First-principles data

| compound | space group | system | method | remark | result | expt. |
|---|---|---|---|---|---|---|
| Ag2TaNbO6 | R-3 | - | mBJ | doubtful | mh* (harmonic average over directions) 2.058 m_0 | - |
| HfZrGe2O8 | Pm | - | PBE | - | mean atomic volume 11.9 Å³/atom | - |
| trigonal Mn5MgS3Se3 | P3m1 | - | PBE | - | ΔEf -0.60 eV atom⁻¹ | - |
| hexagonal ZnZrP | P-62m | - | PBE | - | lattice parameter a 6.741 Å; cell length c 3.703 Å; mass per unit volume 6.412 g/cm^3; average nearest-neighbor distance ⟨dNN⟩ 2.553 Å; smallest first-neighbour distance of zinc 2.523 Å; maximum distance from Zn to its first-shell neighbors 2.558 Å | - |
| NaOH | Pbcm | - | PBEsol+D3 | - | Debye temperature from elastic constants 504.9 K | - |
| AlBO3 | R-3c | on the lattice of ScBO3 | r2SCAN | - | calculated direct band gap 4.660 eV | - |
| rhombohedral NbBSi2 | R3m | under biaxial strain of +3% in the (0001) plane, other dimensions fixed | PBEsol | - | average nearest-neighbor distance ⟨dNN⟩ 2.331 Å; smallest first-neighbour distance of niobium 2.327 Å; maximum distance from Nb to its first-shell neighbors 2.750 Å | - |
| rock-salt NaBr | Fm-3m | -3.6% biaxial strain in the (001) plane | LAK | - | effective mass of electrons 0.33 m_0 | - |
| hexagonal GaInO3 | P6_3/mmc | - | r²SCAN+rVV10 | - | mh* (harmonic average over directions) 1.588 m_0 | - |
| orthorhombic AlGaBaTe4 | I222 | - | MACE-MPA-0 (machine-learned potential) | without LO-TO splitting | highest Γ-point phonon frequency 297 cm^-1 | - |
| NbWMo2 | Fm-3m | - | rSCAN | - | DOS near EF (about ±0.2 eV) 0.466 states/eV per atom; average band velocity magnitude at EF 7.561 10⁵ m/s | - |
| cubic Os2RbSe6 | Fd-3m | - | MACE-MPA-0 (machine-learned potential) | - | VRH shear modulus G 15.55 GPa; modulus of elasticity (Hill average) 41.02 GPa; elastic stiffness coefficient c11 58.87 GPa; elastic stiffness coefficient c12 27.25 GPa; elastic stiffness coefficient c44 15.37 GPa; VRH Poisson's ratio 0.319 | - |
| zircon-type YAsO4 | I41/amd | - | r2SCAN | - | mean atomic volume 13.2 Å³/atom | volume = 12.40 Å³/atom (diffraction) |
| trigonal CuAgCl2 | P3m1 | (0001)-plane biaxial strain: +2.4% | PBE | without LO-TO splitting | highest Γ-point phonon frequency 228 cm^-1 | - |
| In3Ga3WO12 | R3 | +2% biaxial strain in the (0001) plane | PBE | - | lattice parameter a 9.660 Å; cell length c 8.516 Å; mass per unit volume 6.727 g/cm^3; average nearest-neighbor distance ⟨dNN⟩ 1.975 Å; smallest first-neighbour distance of indium 2.099 Å; maximum distance from In to its first-shell neighbors 2.581 Å | - |
| monoclinic GeSiO4 | C2/m | - | HSE06+D3(BJ) | - | calculated band gap 5.03 eV | - |